Simulation summary

Mg2AsBr [R3m]
functional: PBE+D3(BJ)
bulk modulus K: 30 GPa

fcc Co
functional: SevenNet-l3i5 (machine-learned potential)
bulk modulus K: 100 GPa
measured: bulk modulus = 182 GPa (300 K)